First-principles data

[PBEsol] rhombohedral AlLaO3 (space group R-3c), neutral Al vacancy, 40-atom cell: mean outward shift of the defect site's first shell of neighbours = 0.089 Å, largest shift of a host atom = 0.130 Å
[MACE-MPA-0 (machine-learned potential)] Zr5TiO6 (space group P-6, no. 174): volume = 12.6 Å³/atom
[MACE-MPA-0+D3(BJ) (machine-learned potential)] ordered GeAs0.5P0.5 (space group Cm, no. 8) (remark: without LO-TO splitting): highest zone-center phonon frequency = 319 cm-1
[PBE+D3(BJ)] BiInSb2Te6 (space group Cm, no. 8), 2D slab, 1-layer-thick film (remark: doubtful): ionization energy = 5.10 eV
[PBE] Re3Te2Se2Br (space group P-1, no. 2), 2D slab, 2 ML: ionization energy = 5.79 eV
[LDA] ordered Sn0.5Si0.5O2 (space group C222_1, no. 20): mean electron effective mass = 0.54 m_e
[PET-MAD-S 1.6 (machine-learned potential)] ordered LiMg0.5Cd0.5(1 1 0) surface (space group Fm-3m, no. 225), 7.1-Å-thick slab: surface energy = 0.71 J/m2
[PBEsol] Sc2InGaO6 (space group R3), neutral Sc vacancy (site 1 of 2), 40-atom cell: net spin moment of the cell = 3 μB, largest spin moment on one atom = 0.402 μB
[PBEsol] NbC (space group F-43m): formation energy = 0.03 eV/atom; vs observed: NbC (Fm-3m): formation enthalpy = -138.9 kJ/mol, or -0.7198 eV/atom (298 K)
[MACE-MPA-0 (machine-learned potential)] AlAg (space group P4/mmm, no. 123): elastic Debye temperature = 189.9 K
[HSE03] CaBiS2F (space group P4/nmm), sheet, 2 layers: calculated smallest direct gap = 0.805 eV
[MACE-MPA-0 (machine-learned potential)] Sr2HfNbO6 (space group P4/mmm, no. 123): volume = 13.9 Å³/atom
[LDA] NbWSe3Te (space group P3m1, no. 156) (remark: doubtful): density of states within about 0.4 eV of the Fermi level = 0.476 states/eV per atom
[PBE] Hf2TaC3(0 0 1) surface (space group I4/mmm, no. 139), 13.7-Å-thick slab: work function = 3.32 eV
[PBE] zincblende gallium(III) antimonide (space group F-43m, no. 216) (remark: doubtful: the k-mesh, or the interpolation on it, may be too coarse): shear modulus (Hill average) = 20.05 GPa, Young's modulus (Hill average) = 52.24 GPa, elastic constant C11 = 67.28 GPa, elastic constant C12 = 32.47 GPa, elastic constant C44 = 22.04 GPa, Poisson's ratio (Hill average) = 0.302; vs observed: shear modulus = 34 GPa (polycrystal, 298 K), Young's modulus = 76 GPa (sphalerite), C11 = 89.7 GPa (single crystal, 298 K, adiabatic), C12 = 40.3 GPa (cubic), C44 = 43.22 GPa (cubic), Poisson's ratio = 0.31 (zincblende)
[LDA] rocksalt lithium chloride (space group Fm-3m, no. 225): longitudinal speed of sound in a polycrystal = 6.010 km/s, transverse speed of sound in a polycrystal = 3.619 km/s, elastic Debye temperature = 478.9 K; vs observed: longitudinal speed of sound = 5.256 km/s (rock salt, 295 K, Hill average of measured single-crystal constants, ultrasonic pulse), transverse speed of sound = 3.046 km/s (rock salt, 295 K, Hill average of single-crystal constants, ultrasonic pulse), Debye temperature = 422 K
[PBE] α-germanium(II) telluride, bismuth substituting for tellurium, 1-in-16 replacement: lattice constant a = 4.214 Å, lattice constant c = 10.88 Å, mean distance from the doped site to its 3 nearest neighbours = 2.890 Å, change in volume per atom = -0.510 %
[SCAN] BaMg14Ga (space group Amm2, no. 38), tin substituting for magnesium (site 2 of 7), 7.14% Sn-doped: density of states within about 0.4 eV of the Fermi level = 0.452 states/eV per atom
[PBE] WMoTe4 (space group Pmn21), sheet, 1 layer: density of states within about 0.2 eV of the Fermi level = 0.193 states/eV per atom
[optB88-vdW] Ti3NbN4(1 0 0) surface (space group I4/mmm, no. 139), 4.3-Å-thick slab: work function = 3.11 eV
[PBE] Sr2ZrTiO6 (space group I4/m), (100) surface, 5.7 Å film: surface energy = 0.83 J/m2
[rVV10] SnGeO4 (space group Cmmm): shear modulus (Hill average) = 93.68 GPa, Young's modulus (Hill average) = 240.9 GPa
[LDA] NiAs-type CrSb (space group P63/mmc): density of states within about 0.2 eV of the Fermi level = 0.581 states/eV per atom, mean Fermi velocity = 4.464 10⁵ m/s, largest spin moment on one atom = 2.972 μB; vs observed: ordered moment = 2.7 μB (for Cr, 298 K, neutron diffraction)
[SevenNet-0 (machine-learned potential)] TaMoS4 (space group P-6m2), Te substituting for S (next to 3 Ta), 1 in 16 (remark: doubtful: it includes the strain energy of another functional's geometry): substitution energy = 0.79 eV
[PBEsol] Cd2ZnS2Se(1 0 0) surface (space group I-4m2, no. 119), 8.1-Å-thick slab: mean distance to the nearest neighbour = 2.409 Å, distance between the film's outermost nuclei = 6.693 Å, shortest distance between two atoms = 2.279 Å
[SevenNet-l3i5 (machine-learned potential)] RuGeO4(0 1 0) surface (space group Cmmm, no. 65), 12.7-Å-thick slab: surface energy = 1.15 J/m2
[PBEsol+D3] SiH (space group P-3m1), sheet, 1 layer: calculated band gap = 2.13 eV
[PET-OMat-S (machine-learned potential)] InGaSb2 (space group Pmn21), (100) surface, 8.9 Å film: surface energy = 0.33 J/m2
[HSE06] GeSiN2O(0 0 1) surface (space group P2_1, no. 4), 19.2-Å-thick slab: ionization energy = 7.43 eV
[PBEsol] BaTiO3 (barium metatitanate) (space group Pmm2, no. 25), fluorine substituting for oxygen (site 2 of 3), +0.8% biaxial strain in the (100) plane, 1/24 doping: substitution energy = -0.52 eV
[r2SCAN] HfNb2CN2 (space group C2/m, no. 12): volume = 11.3 Å³/atom
[HSE06@PBE] GaS (space group R-3m), sheet, 3 layers: calculated smallest direct gap = 2.728 eV; vs observed: GaS (3-layer polytype, R-3m): band gap = 2.55 eV (film, room-temperature photoluminescence)